Calculated properties

Crystal & Symmetry & System & Theory & Result & experiment \\
\hline
rutile NbO$_2$ & - & - & GGA-PBE & elastic modulus C$_{33}$ 346.1 GPa; elastic modulus C$_{44}$ 92.36 GPa; ν$_{VRH}$ 0.315; longitudinal acoustic velocity (polycrystalline average) 7.982 km s⁻¹; transverse elastic wave velocity in the polycrystal 4.149 km s⁻¹; θ$_D$ from elastic constants 604.0 K & NbO2 (I41/a): Debye temperature = 597 K (from elastic constants, from low-temperature ultrasonic elastic constants); NbO2 (tetragonal, I41/a): Poisson's ratio = 0.319 (296 K, Hill average from single-crystal constants, ultrasonic pulse), longitudinal speed of sound = 7.877 km/s (298 K, Hill average from single-crystal constants, ultrasonic pulse), transverse speed of sound = 4.069 km/s (298 K, Hill average from single-crystal constants, ultrasonic pulse) \\
InGa$_2$AlO$_6$ & R3, No. 146 & -1% [0001] uniaxial strain & GGA-PBE & computed minimum direct band gap 2.587 eV & - \\
beta-Ag$_2$Te & P2$_1$/c, No. 14 & +3% shear deformation between [010] and [100] & GGA-PBE & E$_{strain}$ 1.019 meV atom⁻¹; shear component of the stress tensor 0.465 GPa & - \\
TiZrNTe$_2$ & - & two-dimensional structure & GGA-PBEsol & electronic DOS in a window of about ±0.2 eV centered on the Fermi energy 0.374 states/eV per atom & - \\
LaLuAl2O6 & P-3m1 & at 12 GPa & r²SCAN & average volume per atom 11.6 Å³/atom & - \\
NaGa$_4$ & I4/mmm, No. 139 & -2.4% (001) biaxial strain & r²SCAN & computed electronic band gap 0.00 eV & - \\
InGaAs2 & P3m1 & -3% biaxial strain in the (10-10) plane, other dimensions held & GGA-PBE & computed electronic band gap 0.00 eV & unstrained Ga0.5In0.5As (alloy, F-43m): band gap = 0.81 eV \\
AgCu$_{11}$Al$_4$ & P-4m2, No. 115 & P = 6 GPa & GGA-PBE & computed electronic band gap 0.00 eV & - \\
GaScAl$_2$O$_6$ & Pmma, No. 51 & ordered, space group Pmma, 67% unlike pairs & r²SCAN & m$_e$* 0.50 mₑ & - \\
InAlN2 & P3m1 & - & PBE+D3(BJ) & m$_h$* (harmonic average over directions) 0.424 mₑ & - \\
SnAsGe$_2$ & Pmm2, No. 25 & - & PET-OMat-S (machine-learned potential) & average volume per atom 22.1 Å³/atom & - \\
Sc2In2Al3N7 & R3m & -2% biaxial strain in the (0001) plane & r²SCAN & m$_h$* (harmonic average over directions) 0.633 mₑ; E$_{strain}$ 15.20 meV atom⁻¹; average of the two in-plane principal stresses (tension taken as positive) -11.75 GPa & - \\